DFT results

## RbMgAs (space group P4/nmm), constrained to the RbMgSb lattice
DFT-LDA results
electron band mass: 0.10 m0

## BaCuTeO6 (space group P312)
revTPSS results
DOS near EF (about ±0.2 eV): 0.519 states/eV per atom

## Sr₆Al₂O (space group Fm-3m)
TM results
cell volume per atom: 32.3 Å³ per atom

## PtSeO4 (space group Cmcm)
HISS results
remark: doubtful
direction-averaged hole mass mh (harmonic mean): 1.794 m0

## ZrW₃CrN₅ (space group R3m)
MACE-MPA-0 (machine-learned potential) results
remark: without LO-TO splitting
highest-frequency Γ mode without LO–TO splitting: 556 1/cm

## LaAg₂Pb₂ (space group I4/mmm)
DFT (PBEsol) results
cell volume per atom: 25.6 Å³ per atom

## chalcopyrite CdSnAs₂, ε_[100] = -1%, uniaxial
MACE-MPA-0 (machine-learned potential) results
E(ε) − E(0): 0.235 meV/atom
uniaxial normal stress (compression negative): -0.252 GPa

## NiMo₂Si₂ (space group C2/m), ε_[001] = -1%, uniaxial
DFT (PBEsol) results
DOS near EF (about ±0.2 eV): 0.660 states/eV per atom
E(ε) − E(0): 0.490 meV/atom
uniaxial normal stress (compression negative): -0.783 GPa

## MoVS₃Se (space group Pm)
DFT-LDA results
remark: doubtful: it includes the strain energy of another functional's geometry
ΔHf: -0.88 eV per atom

## HfTiN₂H₂ (space group P4mm)
DFT (PBEsol) results
DOS near EF (about ±0.2 eV): 0.092 states/eV per atom

## ordered MoS₀.₅Se₁.₅ (space group Pmm2)
GFN1-xTB (tight binding) results
remark: doubtful: it relaxed to a cell whose proportions differ from the given one's by over 8%
E − E(P21/m ordering): -5.980 meV/atom

## LiIrNiGa (space group F-43m)
DFT (PBEsol) results
remark: doubtful
crystal density: 11.20 g/cm3

## MgPb₄S₃Se₂ (space group R3m)
HSE06 hybrid DFT results
cell volume per atom: 33.4 Å³ per atom

## tetrataenite (NiFe), ε_[110] = +0.75%, uniaxial
CHGNet 0.3.0 (machine-learned potential) results
cell volume per atom: 11.2 Å³ per atom
expt.: unstrained NiFe (P4/mmm): volume 11.49 Å³/atom (diffraction)

## SnGe₂STe₂ (space group Imm2)
PET-MAD-S 1.6 (machine-learned potential) results
remark: without LO-TO splitting
highest-frequency Γ mode without LO–TO splitting: 217 1/cm

## Sr₃MnN₃ (space group P6₃/m), (0001) in-plane biaxial strain of -1%
DFT (PBEsol) results
cell volume per atom: 18.3 Å³ per atom